First-principles data

BaSrTi2O6 in P4/mmm, +1.5% biaxial strain in the (001) plane by rigid-ion Morse (force field) → atomic volume 12.6 Å³ per atom
BiNbO4 in Cmmm by PBEsol (remark: without LO-TO splitting) → highest-frequency Γ mode without LO–TO splitting 731 cm-1; vs experiment: BiNbO4 (Pnna): highest zone-centre phonon 894 cm⁻¹ (powder, Raman scattering at room temperature)
YInNi2O6 in R3 by PBEsol → magnetization M 0.09 Bohr magnetons per atom
SeMoO6 in Cmmm by PBE → calculated electronic band gap 0.00 eV
ZnSiO3 in Imm2, +2.4% uniaxial strain along [100] by rigid-ion Morse (force field) → E(ε) − E(0) 4.300 meV atom⁻¹, stress along the uniaxial loading direction (positive for tension) 6.147 GPa
Ga2ScN3 in P6_3mc, +2.4% uniaxial strain along [11-20], other dimensions held by CHGNet 0.3.0+D3(BJ) (machine-learned potential) → E(ε) − E(0) 4.980 meV atom⁻¹, stress along the uniaxial loading direction (positive for tension) 5.156 GPa
ordered Ta0.5Nb0.5Te2, 2D sheet by PBE → vacuum work function 4.96 eV
Zn4Se2STe in Pm, -1.5% biaxial strain in the (010) plane by PBEsol → d_max from S to its first coordination shell 2.377 angstrom, strain perpendicular to the (010) plane 1.182 %
HfCrC in Pnma by r²SCAN (remark: doubtful: it includes the strain energy of another functional's geometry) → ΔHf -0.25 eV per atom
MgZnO2 in R-3m, -1.5% biaxial strain in the (0001) plane by rigid-ion Morse (force field) (remark: without LO-TO splitting) → highest-frequency Γ mode without LO–TO splitting 722 cm-1
2H-SiC in P6_3mc by GFN1-xTB (tight binding) → calculated smallest valence-to-conduction band gap at the same k-point 4.491 eV; vs experiment: SiC (cubic, F-43m): smallest direct gap 6.0 eV (300 K)
Co3Ni2Si10 in R-3m, -0.8% biaxial strain in the (11-20) plane by PBE → calculated electronic band gap 0.00 eV
VSe in Cmcm, at 4 GPa by PBEsol → magnetization M 0.00 Bohr magnetons per atom
Bi4S3Te3, sheet by PBEsol → calculated electronic band gap 0.39 eV
FeBN2 in P-6m2 by rev-vdW-DF2 → atomic volume 10.7 Å³ per atom
Cu2InAlO4 in P-6m2, at 2 GPa by PBE+D3 → calculated smallest valence-to-conduction band gap at the same k-point 1.056 eV